First-principles data

SiO2 in P21/c; PBEsol (remark: doubtful: it relaxed to a cell whose proportions differ from the given one's by over 8%); atomic volume 11.9 Å^3/atom [observed: SiO2 (P3221): volume 12.55 Å³/atom (diffraction)]